We ran HSE on the strontium beryllium nitride SrBe₂N₂ [#140] and found that its computed band gap E_g is 3.06 eV.

Experiment gives GaSe (R3m) a band gap of 2.0 eV. We ran HSE on gamma-gallium monoselenide and found that its computed band gap E_g is 1.61 eV.

When the bismuth aluminum oxide BiAlO₃ [#148] is calculated with DD-RSH-CAM with spin-orbit coupling, the computed band gap E_g is 5.17 eV.

When the sodium vanadium selenide Na₃VSe₄ [#161] is calculated with HSE, the computed band gap E_g is 1.47 eV.

We ran HSE on MgIn₄Al₂SiP₈ [#3] and found that its computed band gap E_g is 2.01 eV.

When ordered Hg₀.₅Cd₀.₅In₃Ge₃SbO₁₄ [#1] is calculated with HSE, the computed band gap E_g is 2.83 eV.

We ran HSE on cadmium hydroxide fluoride [#164] and found that its computed band gap E_g is 3.94 eV.

When ZnGaIO6 [P321] is calculated with HSE, the computed band gap E_g is 3.04 eV.

When CaSmAlGeO₆ [#7] is calculated with r²SCAN (remark: 4f levels left out), the computed band gap E_g is 5.04 eV.

When BaZn₂B₃As₂N₃ [#150] is calculated with r²SCAN, the computed band gap E_g is 1.13 eV.

As measured, LaIr2Si2 (P4/nmm) has a band gap of 0 eV (a metal, no gap). When low-temperature LaIr₂Si₂ is calculated with r2SCAN+rVV10, the computed band gap E_g is 0.00 eV.

In the lab, Cu2ZnSiS4 (wurtz-stannite, Pmn21) shows a band gap of 3.1 eV (indirect, E parallel to c, extrapolated to 0 K). When CZSiS [#63] is calculated with r²SCAN, the computed band gap E_g is 1.56 eV.

When the radium phosphide Ra₂P [#122] is calculated with r2SCAN+D4, the computed band gap E_g is 0.00 eV.

When the tantalum silicide Ta₄₉Si₁₅ [#1] is calculated with r²SCAN, the computed band gap E_g is 0.00 eV.

When LaAgOTe [#129] is calculated with G0W0 with spin-orbit coupling, the computed band gap E_g is 2.46 eV.

When MgFeSi₂N₄ [#4] is calculated with r²SCAN, the computed band gap E_g is 1.08 eV.